{"compound": "MgMnTe2", "space_group": "P3m1", "method": "PBEsol", "calculated largest spacing between adjacent energy levels near the Fermi level [eV]": 0.255, "calculated E_gap (HOMO-LUMO) [eV]": 0.255}
{"compound": "cubic ZrOS", "method": "PBEsol", "calculated bandgap [eV]": 2.36}
{"compound": "hexagonal WMo3Te8", "space_group": "P-6m2", "system": "point defect Va_Te^{×} (site 4 of 4), 36-atom supercell, elemental reference states", "method": "MACE-MPA-0 (machine-learned potential)", "remark": "doubtful: it includes the strain energy of another functional's geometry", "energy of formation [eV]": 2.24}
{"compound": "orthorhombic Sr2Cu6P5", "space_group": "Fmmm", "system": "point defect Cl_P (site 3 of 3), 1 of 10 replaced", "method": "PBE", "density of states within about 0.4 eV of the Fermi energy [states/eV per atom]": 0.297}
{"compound": "tetragonal In2GaNSb2(100)", "space_group": "I-4m2", "system": "t_film = 6.1 Å", "method": "PBE+D3", "remark": "doubtful: the cell's symmetry or starting geometry may have kept it from a lower structure", "vacuum work function [eV]": 4.31}
{"compound": "quartz (SiO2)", "space_group": "P3221", "system": "(0001) slab, t_film = 5.5 Å", "method": "PBEsol", "electron affinity χ [eV]": 4.78, "experiment": "SiO2 (amorphous): electron affinity = 0.9 eV (298 K)"}
{"compound": "hexagonal TaNbN2", "space_group": "P-6m2", "method": "PBE", "remark": "doubtful: it includes the strain energy of another functional's geometry", "heat of formation [eV/atom]": -1.10}
{"compound": "GaSb", "space_group": "I-4m2", "system": "(100) surface, 16.3 Å film", "method": "LDA", "remark": "doubtful", "density of states within about 0.2 eV of the Fermi energy [states/eV per atom]": 0.426}
{"compound": "GeBi2Se4", "space_group": "R3m", "method": "LDA", "calculated largest spacing between adjacent energy levels near the Fermi level [eV]": 0.267, "calculated E_gap (HOMO-LUMO) [eV]": 0.267}
{"compound": "Cd3SSe2", "space_group": "Cm", "system": "neutral Cd vacancy (site 6 of 6), 36-atom cell", "method": "r2SCAN", "remark": "doubtful: the moment doesn't fit the electron count, so bands are partly filled on this k-mesh", "total spin moment m_s of the cell [μ_B]": 1.244, "highest spin magnetic moment among all atomic sites [μ_B]": 0.264}
{"compound": "TiN", "method": "PET-MAD-S 1.6 (machine-learned potential)", "mean atomic volume [Å3/atom]": 9.5, "experiment": "volume = 9.51 Å³/atom (diffraction)"}
{"compound": "monoclinic HfZr4C2N3", "space_group": "Cm", "system": "point defect Zr_i^{×}, supercell size: 30 atoms", "method": "PBE", "largest atomic shift in the host crystal [Å]": 1.268}
{"compound": "wurtzite ZnTe", "space_group": "P63mc", "system": "(11-20) surface, 8.5 Å film", "method": "HSE06@PBE", "electron affinity χ [eV]": 2.85, "experiment": "ZnTe (zincblende, F-43m): electron affinity = 3.53 eV (300 K)"}
{"compound": "tetragonal MgZnF4(100)", "space_group": "P-421m", "system": "t_film = 4.7 Å", "method": "PBE", "mean nearest-neighbour (NN) spacing [Å]": 1.954, "vertical distance between the film's topmost and bottommost nuclei [Å]": 4.348, "shortest interatomic distance d_min [Å]": 1.935}
{"compound": "monoclinic In3Ga5P6AsSb", "space_group": "Cm", "method": "PBE+D3", "remark": "doubtful: it includes the strain energy of another functional's geometry", "heat of formation [eV/atom]": -0.29}
{"compound": "Ta2O5", "space_group": "Pmmn", "method": "PBEsol", "heat of formation [eV/atom]": -2.88, "experiment": "Ta2O5 (phase not stated): formation enthalpy = -2100 kJ/mol (298 K)"}
{"compound": "monoclinic Cd2HgS2Se(010)", "space_group": "Cm", "system": "t_film = 8.3 Å", "method": "HSE06@PBE", "electron affinity χ [eV]": 4.31}
{"compound": "trigonal Ga4TeSe3", "space_group": "P3m1", "system": "point defect Al_Ga (site 2 of 4), 1 of 16 replaced", "method": "PBE+D3(BJ)", "energy of substitution [eV]": 0.02}
{"compound": "hexagonal Ru2B3", "space_group": "P63/mmc", "system": "point defect Va_Ru^{×}, supercell size: 40 atoms", "method": "LDA", "density of states within about 0.4 eV of the Fermi energy [states/eV per atom]": 0.203}
{"compound": "cubic Na8Se3S", "space_group": "Pm-3m", "method": "PBEsol", "K_0 [GPa]": 27}
{"compound": "tetragonal MoGeSi(110)", "space_group": "I4mm", "system": "t_film = 4.6 Å", "method": "PBEsol", "mean nearest-neighbour (NN) spacing [Å]": 2.517, "vertical distance between the film's topmost and bottommost nuclei [Å]": 2.554, "shortest interatomic distance d_min [Å]": 2.469}
{"compound": "rhombohedral Pb2SSe(11-20)", "space_group": "R-3m", "system": "t_film = 4.2 Å", "method": "PBE", "surface energy per unit area [J m⁻²]": 0.25}
{"compound": "hexagonal LaThRu6B4", "space_group": "P6/mmm", "method": "PET-MAD-S 1.6 (machine-learned potential)", "K_0 [GPa]": 208}
{"compound": "La2Ni2Ga3Al", "space_group": "Cmmm", "method": "MACE-MPA-0 (machine-learned potential)", "remark": "without LO-TO splitting", "highest phonon wavenumber at q = 0 (without LO–TO splitting) [cm⁻¹]": 300}
{"compound": "orthorhombic HfGeO4(100)", "space_group": "Cmmm", "system": "t_film = 9.8 Å", "method": "PBEsol", "electron affinity χ [eV]": 6.99}
{"compound": "tetragonal KLiZnS2", "space_group": "I-4m2", "method": "PBEsol", "mean atomic volume [Å3/atom]": 20.0}
{"compound": "monoclinic GeSi2(100)", "space_group": "C2/m", "system": "H-terminated 11.8 Å slab", "method": "MS2", "electron affinity χ [eV]": 3.49}
{"compound": "rhombohedral Cs2O(11-20)", "space_group": "R-3m", "system": "t_film = 10.7 Å", "method": "LDA", "remark": "doubtful: it includes the strain energy of another functional's geometry", "surface energy per unit area [J m⁻²]": 0.24}
{"compound": "In3GaTe4", "space_group": "P-1", "system": "(010) surface, 7.0 Å film", "method": "PBEsol", "density of states within about 0.2 eV of the Fermi energy [states/eV per atom]": 0.434}
{"compound": "orthorhombic ZrGe(100)", "space_group": "Pnma", "system": "t_film = 14.2 Å", "method": "PBE", "surface energy per unit area [J m⁻²]": 2.01}
{"compound": "AlF3", "space_group": "R-3m", "method": "PBE", "mean atomic volume [Å3/atom]": 12.2, "experiment": "AlF3 (R-3c): volume = 10.92 Å³/atom (diffraction)"}
{"compound": "face-centered cubic Ru(001)", "system": "t_film = 9.4 Å", "method": "PET-OMAD-S (machine-learned potential)", "surface energy per unit area [J m⁻²]": 3.31}